Within r2SCAN, Cu3Sb [P63/mmc] is found to have a volume of 15 Å³ per atom.
Within WC, tetragonal AlMg₃Sc₄ [#123] is found to have a density of states within about 0.2 eV of the Fermi level of 0.983 states/eV per atom.
orthorhombic ordered Ba₀.₂₅Ca₀.₇₅O [#65] (under 4.5 GPa) was studied in AM05, where its computed smallest direct gap equals 2.716 eV.
hexagonal BiCa₃Na₃Sb₂ [#189] (same cell size and shape as Na₃Sr₃Sb₂Bi) was studied in PET-OMat-S (machine-learned potential), where its elastic constant C44 equals 15.13 GPa, its Poisson's ratio (Hill average) equals 0.177, its longitudinal speed of sound in a polycrystal equals 3.309 km/s, its transverse speed of sound in a polycrystal equals 2.073 km/s and its elastic Debye temperature equals 212.0 K.
TaMoRu3Co3 [P-4m2] (+1.5% shear strain between [100] and [001]) was studied in WC, where its density of states within about 0.2 eV of the Fermi level equals 0.932 states/eV per atom.
monoclinic AgCu₄Ni₃ [#10] was studied in PET-OMat-S (machine-learned potential), where its lowest optical phonon at the zone centre (negative if imaginary) equals 97.88 cm⁻¹.
tetragonal AsTeU [#139] was studied in PBEsol, where its magnetic moment equals 0.7 μB per atom. In experiments on it, the saturation moment per atom is 0.43 μB (magnetization).
MnGeO2 [Cmc21] was studied in PBEsol+DMFT, where its computed band gap equals 2.4 eV.